In$_{2}$PSb in #156, (11$\bar{2}$0) facet, d$_{slab}$ = 8.9 Å; DFT-r2SCAN; theoretical VBM–CBM gap 1.34 eV
Li2TaNbO6 in R3; vdW-DF2; theoretical VBM–CBM gap 3.29 eV
K2NaAlAs2 in Ibam; DFT-PBE; theoretical VBM–CBM gap 1.02 eV
Ni$_{2}$Pr$_{2}$I in #194; HSEsol; theoretical VBM–CBM gap 0.00 eV
magnesium metagermanate in #155; DFT-r2SCAN; theoretical VBM–CBM gap 3.67 eV; vs experiment: MgGeO3 (Pbca): optical gap = 5.68 eV (polycrystal, 295 K, diffuse reflectance)
t-hafnia; HSE06@PBE; theoretical VBM–CBM gap 6.44 eV; vs experiment: HfO2 (monoclinic, P21/c): band gap = 5.7 eV
BiNa$_{3}$O$_{4}$ in #121, (100) facet, d$_{slab}$ = 10.5 Å; DFT-r2SCAN; theoretical VBM–CBM gap 1.30 eV; vs experiment: bulk BiNa3O4 (monoclinic, P2/c): band gap = 2.61 eV (powder)
trirutile magnesium antimonate, (100) facet, d$_{slab}$ = 7.0 Å; DFT-r2SCAN; theoretical VBM–CBM gap 2.44 eV; vs experiment: bulk MgSb2O6 (P42/mnm): optical gap = 4.3 eV (powder, optical)
Pt$_{3}$ZrSeS$_{7}$, isolated sheet; GFN1-xTB (tight binding); theoretical VBM–CBM gap 0.99 eV
BiSbSe$_{2}$Te in #160, isolated sheet, thickness of 3 layers; PBE+D3(BJ); theoretical VBM–CBM gap 0.49 eV; vs experiment: bulk BiSbSe2Te (alloy, R-3m): band gap = 0.26 eV (5 K, onset of infrared transmittance)
MoBiN$_{3}$ in #99, isolated sheet, 1 layer thick; DFT (LDA); theoretical VBM–CBM gap 0.15 eV
Ga$_{2}$TeS in #160, isolated sheet, thickness of 2 layers; HSE06@PBE; theoretical VBM–CBM gap 1.09 eV
PdPtSi in #12; optB88-vdW; theoretical VBM–CBM gap 0.00 eV
Hf3ZrS4Se4 in Pm; DFT-HSE06; theoretical VBM–CBM gap 1.02 eV
Al$_{2}$CuIr in #67; DFT-PBE; theoretical VBM–CBM gap 0.00 eV
SnAuCu, slab model of the (001) surface, approximately 13 Å in thickness, {001}-oriented in the parent tetragonal frame, indium in place of the outermost tin; DFT-r2SCAN; theoretical VBM–CBM gap 0.00 eV